Calculated properties

Calculations on monoclinic mercury nitride (HgN2) (space group C2/m) with DFT (LDA) yield a calculated band gap Eg of 1.1 eV.

Calculations on germanium(IV) sulfide-II with rev-vdW-DF2 yield a calculated band gap Eg of 2.1 eV. Experiment gives GeS2 (phase not stated) a band gap of 3.4 eV.

With HSE06+D3(BJ), we obtain for hexagonal tungsten zirconium molybdenum sulfide (WZrMo2S8) (space group P-6m2) a calculated band gap Eg of 0.0 eV.

Calculations on cubic ordered Mg0.25Zn0.75S (space group P-43m) (-1.5% equibiaxial strain in (001)) with GW (G0W0 from r2SCAN) yield a calculated band gap Eg of 3.9 eV. Experiment gives Mg0.25Zn0.75S (alloy, P63mc) a band gap of 3.95 eV (film, 300 K, optical transmission).

With DFT-HSE06, we obtain for monoclinic nickel phosphorus triselenide (NiPSe3) (space group C2/m) (+1.2% equibiaxial strain in (001)) (remark: not the ground state) a calculated band gap Eg of 1.6 eV. In experiments on unstrained NiPSe3 (C2/m), the optical gap is 1.2 eV.

With DFT-r2SCAN, we obtain for orthorhombic radium barium oxide (Ra3BaO4) (space group Cmmm) (at the lattice parameters of Ra3SrO4) a calculated band gap Eg of 2.1 eV.

With DFT-PBEsol, we obtain for monoclinic B3AlN3As (space group Cm) a calculated band gap Eg of 0.0 eV.

With DFT-PBEsol, we obtain for rhombohedral HgPb3Se3Te (space group R3m) a calculated band gap Eg of 0.4 eV.

Calculations on orthorhombic HfNb intermetallic (space group Cmmm) with N12-SX yield a calculated band gap Eg of 0.0 eV. In experiments on HfNb (phase not stated), the band gap is 0 eV (a metal, no gap).

With LAK, we obtain for alpha-quartz germanium oxide (space group P3121) (+1.6% strain applied along the [1-100] axis) a calculated band gap Eg of 4.3 eV. When unstrained GeO2 (hexagonal, quartz type, P3121) is measured, the band gap is 6.6 eV.

With r2SCAN+D4, we obtain for In5As3S3 (space group Pmm2) a calculated band gap Eg of 0.7 eV.

Calculations on rhombohedral Zr2RuAl3 intermetallic (space group R-3m) with DFT (LDA) yield a calculated band gap Eg of 0.0 eV.

With DFT-r2SCAN, we obtain for tetragonal Ti2Co intermetallic (space group I4/mmm) (under 2 GPa) a calculated band gap Eg of 0.0 eV. In experiments on Ti2Co (Fd-3m) at ambient pressure, the band gap is 0 eV (a metal, no gap).

With DFT-PBEsol, we obtain for tetragonal lanthanum nickel copper silicide (LaNiCuSi2) (space group I-4m2) a calculated band gap Eg of 0.0 eV.

With RS-DDH, we obtain for trigonal Mg2BaP2O8 (space group P-3) a calculated band gap Eg of 8.9 eV.

Calculations on 2H delafossite silver aluminum oxide with DSH yield a calculated band gap Eg of 3.3 eV. Experiment gives AgAlO2 (Pna21) a band gap of 2.95 eV (powder).

With DFT-HSE06, we obtain for tetragonal strontium nickel zinc nitride (Sr2NiZnN) (space group P4/mmm) a calculated band gap Eg of 0.0 eV.

With DFT (LDA), we obtain for rhombohedral magnesium scandium tantalum oxide (Mg2ScTaO6) (space group R3) (+1.5% equibiaxial strain in (0001)) a calculated band gap Eg of 4.3 eV.

With DFT-HSE06, we obtain for Sc3CoAl3Ge2 (space group P-62m) (+1.5% biaxial strain in the (10-10) plane) a calculated band gap Eg of 0.0 eV.

Calculations on rhombohedral potassium hexafluoroosmate(V) (KOsF6) (space group R-3) with evGW0@r2SCAN yield a calculated band gap Eg of 6.5 eV.

Calculations on rhombohedral ordered In0.125Ga0.625Al0.25P (space group R3m) with DFT-HSE06 yield a calculated band gap Eg of 1.9 eV.

With DFT-PBEsol, we obtain for AlLa2Y (space group I-4m2) a calculated band gap Eg of 0.0 eV.

With DFT (LDA), we obtain for monoclinic GaAl2InBAs5 (space group Cm) a calculated band gap Eg of 0.5 eV.

Calculations on tetragonal strontium aluminum sulfide (Sr3Al2S6) (space group I4/mmm) with DFT-HSE06 yield a calculated band gap Eg of 0.7 eV.

With MS-PBEl, we obtain for hexagonal tungsten disulphide (WS2) (space group P63mc) a calculated band gap Eg of 0.0 eV. Measurements on WS2 (phase not stated) find a band gap of 1.35 eV (indirect, n-type).

With DFT-HSE06, we obtain for trigonal ordered Sc0.5Ga0.5N (space group P3m1) (-3% strain applied along the [1-100] axis) a calculated band gap Eg of 3.4 eV.

Calculations on double perovskite NbScBa2O6 (under 4 GPa) with DFT-HSE06 yield a calculated band gap Eg of 4.3 eV.

With DFT (LDA), we obtain for C15 Co2Nb (space group Fd-3m) (+3% strain applied along the [111] axis) a calculated band gap Eg of 0.0 eV. As measured, unstrained Co2Nb (MgCu2 type, Fd-3m) has a band gap of 0 eV (a metal, no gap).

With B3PW91, we obtain for RbLiWO4 (space group I-4) (on the lattice of CsLiWO4) a calculated band gap Eg of 6.6 eV.

With DFT-HSE06, we obtain for half-Heusler IrNbGe (space group F-43m) a calculated band gap Eg of 1.3 eV.

Calculations on Sn4Te2S3Se3 (space group P3m1) with BEEF-vdW (remark: doubtful: it relaxed to a cell whose proportions differ from the given one's by over 8%) yield a calculated band gap Eg of 0.4 eV.

Calculations on monoclinic Ta3Mo5 intermetallic (space group C2) with DFT-HSE06 yield a calculated band gap Eg of 0.0 eV.